DFT results

Al₆Te₃SeS₂, 2D sheet
functional: DFT (PBEsol)
remark: doubtful
electron affinity: 3.87 eV

trigonal CuPtMn in P3m1
functional: DFT (PBE)
remark: not the ground state
average DOS within approximately ±0.2 eV of the Fermi level: 0.743 states/eV per atom
mean carrier speed at the Fermi energy: 4.210 10⁵ m/s
spin polarization near E_F: -45.57 %
maximum site-projected spin moment: 3.627 Bohr magnetons

tetragonal AlBiO₃ in I4/mcm, at the lattice parameters of InAlO₃
functional: HSEsol
computed band gap: 2.69 eV

rhombohedral Nb₂Ti₂HfN₅ in R-3m, ε_[11-20] = -2.4%, uniaxial
functional: DFT (PBEsol)
average DOS within approximately ±0.2 eV of the Fermi level: 0.356 states/eV per atom
strain energy: 8.157 meV atom⁻¹
uniaxial stress σ (positive in tension): -10.41 GPa

monoclinic H₄MnO₂Cl₂ in C2/m
functional: DFT (PBE)
atomic volume: 14.3 A^3/atom
expt.: volume 13.22 Å³/atom (diffraction)

BeSO4 in I-4
functional: B3LYP
computed E_g^dir: 9.431 eV

cubic Pt₃Ag in Pm-3m, at the lattice parameters of AgAl₃
functional: DFT (PBE)
remark: doubtful
mean carrier speed at the Fermi energy: 3.503 10⁵ m/s

trigonal Sn₂PbSSe₂ in P-3m1, (11-20) in-plane biaxial strain of -3.6%
functional: RPBE
computed band gap: 0.00 eV

tetragonal SnHfPb₂O₆ in I4mm
functional: r2SCAN meta-GGA
atomic volume: 13.9 A^3/atom

1T-HfSe₂, (0001) in-plane biaxial strain of -3%
functional: PBE+D3(BJ)
remark: without LO-TO splitting
highest phonon wavenumber at q = 0 (without LO–TO splitting): 232 1/cm

rhombohedral CrAgS₂ in R3m, (0001) in-plane biaxial strain of -3%
functional: DFT (PBEsol)
atomic volume: 16.8 A^3/atom
expt.: unstrained CrAgS2 (R3m): volume 18.11 Å³/atom (diffraction)

zinc-blende ZnS in F-43m, uniaxially strained by +1% along [110], zero transverse strain
functional: r2SCAN+D3(BJ)
computed E_g^dir: 2.747 eV
expt.: unstrained ZnS (sphalerite, F-43m): band gap 3.6 eV

Mn2NbMoO8 in Pm
functional: DFT (PBEsol)
remark: doubtful: it includes the strain energy of another functional's geometry
ΔE_f: -2.05 eV/atom

trigonal ordered GaP₀.₃₇₅As₀.₂₅Sb₀.₃₇₅ in P3m1
functional: PET-MAD-S 1.6 (machine-learned potential)
elastic constant C44: 32.14 GPa
Poisson's ratio (Voigt–Reuss–Hill average): 0.245
empirically predicted hardness H_V: 5.735 GPa
polycrystalline longitudinal elastic wave velocity v_l: 4.725 km/s
transverse elastic wave velocity in the polycrystal: 2.745 km/s
Debye temperature derived from elastic moduli: 314.4 K

orthorhombic RuB₂ in Pmmn, uniaxially strained by +2% along [001], zero transverse strain
functional: r2SCAN meta-GGA
average DOS within approximately ±0.2 eV of the Fermi level: 0.196 states/eV per atom
strain energy: 7.742 meV atom⁻¹
uniaxial stress σ (positive in tension): 13.34 GPa

orthorhombic ordered MnP₀.₅As₀.₅ in Pmn2₁, (001) in-plane biaxial strain of -3%
functional: DFT (PBEsol)
length of lattice vector a: 3.134 Å
length of lattice vector b: 5.141 Å
lattice parameter c: 6.016 Å
theoretical density: 7.394 g/cm^3
mean NN distance: 2.265 Å
shortest bond length from As to its first coordination sphere: 2.310 Å

cristobalite-type BAsO₄ in I-4
functional: AM05
K_0: 55 GPa
expt.: bulk modulus 49 GPa (powder, high-pressure X-ray diffraction)

trigonal ReMo₂WS₈ in P3m1
functional: PBE+D3(BJ)
atomic volume: 17.2 A^3/atom

CsTlTiF6 in P3m1
functional: DFT (PBEsol)
remark: doubtful
electron effective mass m*: 6.97 m_e

tetragonal Ag₄Ni₃ in I4/mmm
functional: vdW-DF-C09
computed band gap: 0.00 eV

trigonal ordered InP₀.₂₅Sb₀.₇₅ in P3m1, (0001) in-plane biaxial strain of -0.8%
functional: DFT-LDA
average DOS within approximately ±0.2 eV of the Fermi level: 0.059 states/eV per atom

BiRuFe2O6 in R3
functional: DFT (PBE)
ΔE_f: -1.05 eV/atom

cubic PdFe₃N in Pm-3m
functional: RPBE
atomic volume: 12.0 A^3/atom

YInN2 in R-3m
functional: DFT (PBE)
ΔE_f: -0.72 eV/atom